First-principles data

Compound & Space group & Case & Functional & Remark & Result & measured \\
\hline
wurtzite AlP & - & biaxial ε$_∥$ = -2.25%, (0001) plane & DFT-PBEsol & - & unit-cell edge length a 3.772 Å; lattice parameter c 6.415 Å; density 2.435 g/cc; mean nearest-neighbor separation 2.334 Å; shortest P–neighbor distance in the first coordination shell 2.334 Å; longest P–X distance (X = first-shell neighbor) 2.367 Å & unstrained AlP (F-43m): density = 2.42 g/cm³ \\
Pt3ZrTeSe7 & P3m1 & - & r2SCAN+D3(BJ) & - & unit-cell edge length a 3.775 Å; lattice parameter c 22.15 Å; density 8.242 g/cc; mean nearest-neighbor separation 2.577 Å; shortest Se–neighbor distance in the first coordination shell 2.519 Å; longest Se–X distance (X = first-shell neighbor) 2.693 Å & - \\
Al3SbAs2 & P-3m1 & P-3m1 order with 33% unlike pairs & DFT-r2SCAN & - & unit-cell edge length a 3.756 Å; lattice parameter c 9.789 Å; density 4.894 g/cc; mean nearest-neighbor separation 2.650 Å & - \\
Co3 Cr1 & I4/mmm & biaxial ε$_∥$ = -0.5%, (001) plane & DFT-PBEsol & doubtful & unit-cell edge length a 3.430 Å; lattice parameter c 6.917 Å; density 9.338 g/cc; mean nearest-neighbor separation 2.425 Å; shortest Cr–neighbor distance in the first coordination shell 2.425 Å; longest Cr–X distance (X = first-shell neighbor) 2.435 Å & - \\
Hf2AuAl & I4/mmm & - & DFT-r2SCAN & - & unit-cell edge length a 4.242 Å; lattice parameter c 8.279 Å; density 12.95 g/cc; mean nearest-neighbor separation 2.963 Å & - \\
Co2CuAl & P4/mmm & - & DFT-PBEsol & - & unit-cell edge length a 3.574 Å; lattice parameter c 3.491 Å; density 7.759 g/cc; mean nearest-neighbor separation 2.498 Å & - \\
Mn3 Se6 V1 & R-3 & biaxial ε$_∥$ = -1.6%, (0001) plane & DFT-r2SCAN & - & unit-cell edge length a 6.339 Å; lattice parameter c 17.73 Å; density 5.567 g/cc; mean nearest-neighbor separation 2.541 Å; shortest Se–neighbor distance in the first coordination shell 2.536 Å; longest Se–X distance (X = first-shell neighbor) 2.617 Å & - \\
Mn5S6 & P-31c & - & DFT-PBEsol & not the ground state & unit-cell edge length a 5.594 Å; lattice parameter c 10.95 Å; density 5.228 g/cc; mean nearest-neighbor separation 2.281 Å & - \\
ordered Mn$_3$Si$_{1.5}$Ge$_{0.5}$ & R3m & - & DFT-PBEsol & - & unit-cell edge length a 4.912 Å; lattice parameter c 17.88 Å; density 6.488 g/cc; mean nearest-neighbor separation 2.423 Å; shortest Si–neighbor distance in the first coordination shell 2.408 Å; longest Si–X distance (X = first-shell neighbor) 2.461 Å & - \\
ordered Sc$_{0.6}$In$_{0.4}$N & Immm & - & DFT-r2SCAN & - & unit-cell edge length a 3.231 Å; unit-cell parameter b 4.581 Å; lattice parameter c 16.08 Å; density 6.066 g/cc; mean nearest-neighbor separation 2.253 Å & - \\
HfCrPt6 & P4/mmm & - & DFT-PBEsol & - & unit-cell edge length a 3.926 Å; lattice parameter c 7.852 Å; density 19.22 g/cc; mean nearest-neighbor separation 2.758 Å & - \\
C1 Cr2 Mo1 & Cmcm & under uniaxial strain of -1.5% in the [100] direction & DFT-r2SCAN & - & unit-cell edge length a 2.886 Å; unit-cell parameter b 8.565 Å; lattice parameter c 6.751 Å; density 8.436 g/cc; mean nearest-neighbor separation 2.119 Å; shortest Mo–neighbor distance in the first coordination shell 2.276 Å & - \\
Ge1 Li3 & Fm-3m & - & DFT-PBEsol & - & unit-cell edge length a 6.159 Å; density 2.657 g/cc; mean nearest-neighbor separation 2.667 Å & - \\
Co3Ni4 & I4/mmm & - & DFT-PBEsol & - & unit-cell edge length a 2.438 Å; lattice parameter c 24.38 Å; density 9.434 g/cc; mean nearest-neighbor separation 2.438 Å; shortest Ni–neighbor distance in the first coordination shell 2.438 Å; longest Ni–X distance (X = first-shell neighbor) 2.472 Å & - \\
Fe2 Ge3 Nb2 Sc2 Si1 & Cm & biaxial ε$_∥$ = +1.5%, (100) plane & DFT-r2SCAN & - & unit-cell edge length a 9.904 Å; unit-cell parameter b 3.870 Å; lattice parameter c 9.564 Å; density 6.533 g/cc; mean nearest-neighbor separation 2.457 Å; shortest Si–neighbor distance in the first coordination shell 2.243 Å & - \\
Mo1 Se2 & C2/m & biaxial ε$_∥$ = +1.5%, (100) plane & r2SCAN+rVV10 & - & unit-cell edge length a 13.69 Å; unit-cell parameter b 3.345 Å; lattice parameter c 6.022 Å; density 6.625 g/cc; mean nearest-neighbor separation 2.543 Å; shortest Mo–neighbor distance in the first coordination shell 2.507 Å & unstrained Mo1 Se2 (P63/mmc): density = 6.9 g/cm³ \\
Ca2 N2 S1 & C2/c & - & DFT-r2SCAN & - & unit-cell edge length a 13.74 Å; unit-cell parameter b 3.925 Å; lattice parameter c 6.746 Å; density 2.663 g/cc; mean nearest-neighbor separation 1.998 Å; β (conventional cell) 105.9 ° & - \\
Co4Au & I4/m & spins ferromagnetic & DFT-PBEsol & - & unit-cell edge length a 5.695 Å; lattice parameter c 3.616 Å; density 12.26 g/cc; mean nearest-neighbor separation 2.429 Å & - \\
Ag2 O3 Si1 & P2$_1$2$_1$2$_1$ & biaxial ε$_∥$ = +1.5%, (001) plane & DFT-r2SCAN & - & unit-cell edge length a 4.618 Å; unit-cell parameter b 7.089 Å; lattice parameter c 9.886 Å; density 5.989 g/cc; mean nearest-neighbor separation 1.822 Å; shortest Ag–neighbor distance in the first coordination shell 2.143 Å & Ag2 O3 Si1 (P212121): a = 4.527, b = 7.108, c = 9.959 Å (diffraction, on the paper's own axes); unstrained Ag2 O3 Si1 (orthorhombic, P212121): density = 6.07 g/cm³ \\
Pb2MgCdSn2Se6 & C2 & - & DFT-HSE06 & - & unit-cell edge length a 7.315 Å; unit-cell parameter b 12.61 Å; lattice parameter c 7.318 Å; density 6.642 g/cc; mean nearest-neighbor separation 2.851 Å; β (conventional cell) 110.8 ° & - \\
Cr1 Mo1 O6 & P4/mmm & at 2.5 gigapascals & DFT-r2SCAN & - & unit-cell edge length a 3.702 Å; lattice parameter c 7.344 Å; density 4.026 g/cc; mean nearest-neighbor separation 1.826 Å; shortest Mo–neighbor distance in the first coordination shell 1.851 Å; longest Mo–X distance (X = first-shell neighbor) 1.887 Å & - \\
antifluorite K$_2$OsBr$_6$ & - & under uniaxial strain of -1% in the [111] direction & DFT-r2SCAN & - & unit-cell edge length a 10.33 Å; density 4.508 g/cc; mean nearest-neighbor separation 2.744 Å; shortest Os–neighbor distance in the first coordination shell 2.490 Å; longest Os–X distance (X = first-shell neighbor) 2.490 Å; mean lateral strain ε$_{lat}$ 0.257 % & unstrained K2OsBr6 (K2PtCl6 type (J1_1), Fm-3m): a = 10.32 Å \\
WC-type RuB & - & under uniaxial strain of +0.8% in the [11-20] direction & DFT-r2SCAN & - & unit-cell edge length a 2.860 Å; lattice parameter c 2.843 Å; density 9.177 g/cc; mean nearest-neighbor separation 2.179 Å; shortest B–neighbor distance in the first coordination shell 2.179 Å; longest B–X distance (X = first-shell neighbor) 2.184 Å & unstrained RuB (P-6m2): a = 2.851, c = 2.855 Å (experimental value quoted from the source's ref. 10) \\
beta-Mn-type Mo$_3$Al$_2$C & - & - & DFT-r2SCAN & - & unit-cell edge length a 6.857 Å; density 7.290 g/cc; mean nearest-neighbor separation 2.285 Å; shortest Mo–neighbor distance in the first coordination shell 2.152 Å; longest Mo–X distance (X = first-shell neighbor) 2.152 Å & a = 6.865 Å (β-Mn type, cubic, nominal composition) \\
Ga3 Ir1 Ni12 & P4/mmm & - & DFT-PBEsol & - & unit-cell edge length a 3.555 Å; lattice parameter c 14.12 Å; density 10.29 g/cc; mean nearest-neighbor separation 2.492 Å & - \\
orthorhombic ZnGeN2 & Pna21 & +1.5% uniaxial strain along [100] & DFT-r2SCAN & - & unit-cell edge length a 5.535 Å; unit-cell parameter b 6.400 Å; lattice parameter c 5.183 Å; density 6.006 g/cc; mean nearest-neighbor separation 1.904 Å; shortest N–neighbor distance in the first coordination shell 1.857 Å & ZnGeN2 (Pna21): a = 5.467, b = 6.446, c = 5.191 Å (powder XRD, on the paper's own axes) \\
Ir8Te5S7 & P1 & +2.4% biaxial strain in the (001) plane & DFT-r2SCAN & - & unit-cell edge length a 6.561 Å; unit-cell parameter b 6.733 Å; lattice parameter c 8.827 Å; density 10.22 g/cc; mean nearest-neighbor separation 2.458 Å; shortest Te–neighbor distance in the first coordination shell 2.544 Å & - \\
Ge7 Pt1 Se1 Te7 & Cm & - & DFT-r2SCAN & doubtful: the cells may differ in a second way, such as a distortion that only some of them made, so their differences needn't come from the stated change & unit-cell edge length a 13.87 Å; lattice parameter c 15.01 Å; β (conventional cell) 103.8 ° & - \\
Cu2 La3 Sn4 & C2/m & biaxial ε$_∥$ = +1%, (100) plane & DFT-r2SCAN & - & unit-cell edge length a 11.85 Å; unit-cell parameter b 4.622 Å; lattice parameter c 9.095 Å; density 6.944 g/cc; mean nearest-neighbor separation 2.793 Å; shortest La–neighbor distance in the first coordination shell 3.251 Å & - \\
Ba2 Mn1 O3 & P-3m1 & - & DFT-r2SCAN & - & unit-cell edge length a 3.649 Å; lattice parameter c 8.953 Å; density 6.075 g/cc; mean nearest-neighbor separation 2.538 Å & - \\
Ag1 Cu3 Pb2 Te6 & P1 & under uniaxial strain of -1.5% in the [001] direction & DFT-r2SCAN & - & unit-cell edge length a 7.673 Å; unit-cell parameter b 7.658 Å; lattice parameter c 7.606 Å; density 6.644 g/cc; mean nearest-neighbor separation 2.638 Å; shortest Te–neighbor distance in the first coordination shell 2.547 Å & - \\
ScMn2Zn4 & I4/mmm & - & DFT-r2SCAN & not the ground state & unit-cell edge length a 6.476 Å; lattice parameter c 5.189 Å; average of the 9 shortest interatomic distances from the Zn site 2.681 Å & - \\